Simulation summary

PBEsol predicts that Ni$_2$GeSi (Pmm2) has a formation energy of -0.4 eV/atom.
WC gives TaNb$_3$As$_2$N$_2$ (Pmm2) (remark: doubtful: it includes the strain energy of another functional's geometry) a formation energy of -0.7 eV/atom.
PBEsol predicts that Mg$_2$ZnSe$_2$Te (Immm) has a formation energy of -0.8 eV/atom.
r²SCAN gives InGa$_5$P$_6$ (P3m1) a formation energy of -0.5 eV/atom.
PBEsol predicts that LiPbP (P4$_2$/mmc) has a formation energy of -0.1 eV/atom.
r2SCAN+D3(BJ) gives Cu$_2$NCl (C2) (remark: doubtful: it includes the strain energy of another functional's geometry) a formation energy of 0.2 eV/atom.
PET-MAD-S 1.6 (machine-learned potential) gives InGa2Sb2As (Imm2) a formation energy of -0.3 eV/atom.
vdW-DF-cx gives Y2Si2O7 (P21/m) (remark: doubtful: it includes the strain energy of another functional's geometry) a formation energy of -3.4 eV/atom.
WC gives Fe$_5$Co$_4$Pt (P4/mmm) (remark: doubtful: it includes the strain energy of another functional's geometry) a formation energy of 0.0 eV/atom.
rSCAN gives PtAs2 (P-3m1) (started as C2/m) (remark: doubtful: it includes the strain energy of another functional's geometry) a formation energy of -0.2 eV/atom. In experiments on PtAs2 (Pa-3), the formation enthalpy is -176 kJ/mol (give or take 0.051, at 298 K, from decomposition pressures by torsion effusion).
r²SCAN predicts that Hf$_3$Zr$_2$N$_5$ (I4/mmm) (remark: doubtful: it includes the strain energy of another functional's geometry) has a formation energy of -2.0 eV/atom.
PBE predicts that Ge$_3$Si$_7$ (Imm2) has a formation energy of 0.0 eV/atom.
revPBE predicts that Ga5AlAs6 (Cm) has a formation energy of -0.4 eV/atom.
SevenNet-l3i5 (machine-learned potential) gives Li$_2$TaNbO$_6$ (R3) a formation energy of -2.6 eV/atom.
PBE predicts that Sc$_2$InAlN$_4$ (C2/m) has a formation energy of -1.1 eV/atom.
PBE predicts that LiCo$_3$Fe$_3$Ge$_4$ (R3m) has a formation energy of -0.2 eV/atom.
r²SCAN predicts that Sr2TiSnO6 (Fm-3m) (remark: doubtful: it includes the strain energy of another functional's geometry) has a formation energy of -3.0 eV/atom.
LDA gives In2GaAlN4 (Pm) (remark: doubtful: it includes the strain energy of another functional's geometry) a formation energy of -0.6 eV/atom.
PBEsol predicts that Mg$_2$Co$_3$Ni$_3$C$_2$ (P4mm) (remark: doubtful: it includes the strain energy of another functional's geometry) has a formation energy of -0.1 eV/atom.
PBEsol predicts that LuPb$_2$NbO$_6$ (P4/mmm) has a formation energy of -2.2 eV/atom.
r²SCAN predicts that Cd$_2$AsCl (R$\bar{3}$m) (remark: doubtful: it includes the strain energy of another functional's geometry) has a formation energy of -0.5 eV/atom.
r2SCAN+SOC gives CaZnPI (R3m) (remark: doubtful: it includes the strain energy of another functional's geometry) a formation energy of -1.1 eV/atom.
PET-OMAD-S (machine-learned potential) predicts that PbCdSe$_2$ (P3m1) has a formation energy of -0.4 eV/atom.
LDA predicts that Hg$_6$PAs$_3$ (R$\bar{3}$m) (remark: doubtful: it includes the strain energy of another functional's geometry) has a formation energy of 0.3 eV/atom.
PBEsol predicts that AgTaS$_3$ (R3c) has a formation energy of -0.6 eV/atom.
revTPSS gives γ-TiCu (remark: doubtful: it includes the strain energy of another functional's geometry) a formation energy of -0.1 eV/atom. When it is measured, the formation enthalpy is -22.2 kJ/mol (powder, calorimetry).
rev-vdW-DF2 gives Si$_5$O$_6$ (P2$_1$/c) a formation energy of -2.0 eV/atom.
TPSS predicts that HfMoAs$_2$O$_2$ (C2/m) (remark: doubtful: it includes the strain energy of another functional's geometry) has a formation energy of -1.4 eV/atom.
MACE-MPA-0 (machine-learned potential) gives Ba$_2$TiRuO$_6$ (Pmm2) a formation energy of -2.5 eV/atom.
PBE gives Sr$_2$PtO$_2$S$_2$ (I4/mmm) (remark: doubtful: it includes the strain energy of another functional's geometry) a formation energy of -1.5 eV/atom.
PBE predicts that Sn$_2$ZrTiO$_4$S$_2$ (I4mm) (remark: doubtful: it includes the strain energy of another functional's geometry) has a formation energy of -1.9 eV/atom.
PBEsol gives SrSiN$_2$ (P4/nmm) (remark: doubtful: it includes the strain energy of another functional's geometry) a formation energy of -1.0 eV/atom.